DFT results

## AgBiSCl2 [Cmcm]
rev-vdW-DF2 results
lattice parameter along the a axis: 4.012 Å
b: 13.69 Å
lattice parameter c: 8.713 Å
ρ_calc: 5.826 g/cm³
average nearest-neighbor distance: 2.654 Å
observed: a = 3.971, b = 13.712, c = 8.824 Å (orthorhombic Cmcm, X-ray diffraction, on the paper's own axes)

## Sc2InAl2N5 [C2/m]
DFT-PBE results
lattice parameter along the a axis: 10.39 Å
b: 3.095 Å
lattice parameter c: 7.567 Å
ρ_calc: 5.141 g/cm³
average nearest-neighbor distance: 2.134 Å
β (conventional cell): 119.2 degrees

## ZrTiSi2 [P2_1/m], (100)-plane biaxial strain: +1%
DFT-PBE results
lattice parameter along the a axis: 5.156 Å
b: 3.761 Å
lattice parameter c: 6.879 Å
ρ_calc: 4.863 g/cm³
average nearest-neighbor distance: 2.561 Å
shortest Ti–neighbor distance in the first coordination shell: 2.631 Å

## PtPd2NiSi4 [Pm]
DFT-PBEsol results
lattice parameter along the a axis: 8.020 Å
b: 3.487 Å
lattice parameter c: 8.039 Å
ρ_calc: 8.586 g/cm³
average nearest-neighbor distance: 2.374 Å
β (conventional cell): 95.01 degrees

## PtNi5Al2 [R-3m], under 6 GPa
DFT-PBE results
lattice parameter along the a axis: 4.040 Å
lattice parameter c: 19.96 Å
ρ_calc: 9.579 g/cm³
average nearest-neighbor distance: 2.414 Å
shortest Ni–neighbor distance in the first coordination shell: 2.355 Å
longest Ni–X distance (X = first-shell neighbor): 3.036 Å

## Pr3NiGe2 [Pnma]
DFT-PBE results
lattice parameter along the a axis: 11.89 Å
b: 4.309 Å
lattice parameter c: 11.80 Å

## Nb7WCN5 [Amm2]
DFT-PBE results
lattice parameter along the a axis: 6.234 Å
b: 6.175 Å
lattice parameter c: 8.672 Å
ρ_calc: 9.115 g/cm³
average nearest-neighbor distance: 2.160 Å

## In2CuSn [C2/m], under 0.5 GPa
DFT-PBEsol results
lattice parameter along the a axis: 5.715 Å
b: 3.329 Å
lattice parameter c: 9.501 Å
ρ_calc: 7.869 g/cm³
average nearest-neighbor distance: 2.799 Å

## BiTlCo2O6 [P4mm]
PBE+U results
lattice parameter along the a axis: 5.290 Å
lattice parameter c: 4.833 Å

## Y2Ni3PCl [R3m], under uniaxial strain of +2% in the [0001] direction
DFT-PBE results
lattice parameter along the a axis: 5.289 Å
lattice parameter c: 15.34 Å
ρ_calc: 5.634 g/cm³
average nearest-neighbor distance: 2.396 Å
shortest Y–neighbor distance in the first coordination shell: 2.712 Å
longest Y–X distance (X = first-shell neighbor): 3.178 Å

## C, 2D sheet
DFT-PBEsol results
lattice parameter along the a axis: 2.462 Å
average nearest-neighbor distance: 1.421 Å
thickness between the outermost atoms: 0.000 Å
shortest C–neighbor distance in the first coordination shell: 1.421 Å
longest C–X distance (X = first-shell neighbor): 1.421 Å

## Li2TaNbO6 [R3], under uniaxial strain of -3% in the [11-20] direction
DFT-PBEsol results
lattice parameter along the a axis: 5.124 Å
lattice parameter c: 13.90 Å
ρ_calc: 6.162 g/cm³
average nearest-neighbor distance: 1.914 Å
shortest O–neighbor distance in the first coordination shell: 1.880 Å
longest O–X distance (X = first-shell neighbor): 2.281 Å

## BaSrMn2O6 [P-6m2], under uniaxial strain of -1.2% in the [1-100] direction
DFT (r2SCAN) results
remark: not the ground state
lattice parameter along the a axis: 5.545 Å
lattice parameter c: 4.863 Å
ρ_calc: 5.480 g/cm³
average nearest-neighbor distance: 2.073 Å
shortest Mn–neighbor distance in the first coordination shell: 1.897 Å
longest Mn–X distance (X = first-shell neighbor): 1.903 Å

## Mn2VSbTe5, 2D sheet
DFT-PBEsol results
lattice parameter along the a axis: 4.015 Å
average nearest-neighbor distance: 2.812 Å
thickness between the outermost atoms: 13.44 Å

## TbCrSe3 [Pnma]
DFT-PBE results
lattice parameter along the a axis: 8.347 Å
b: 3.887 Å
lattice parameter c: 13.27 Å

## Sc2GaAlO6 [P-6m2], under 12 GPa
DFT (LDA) results
lattice parameter along the a axis: 3.176 Å
lattice parameter c: 11.28 Å
ρ_calc: 4.762 g/cm³
average nearest-neighbor distance: 1.888 Å
shortest O–neighbor distance in the first coordination shell: 1.808 Å
longest O–X distance (X = first-shell neighbor): 2.073 Å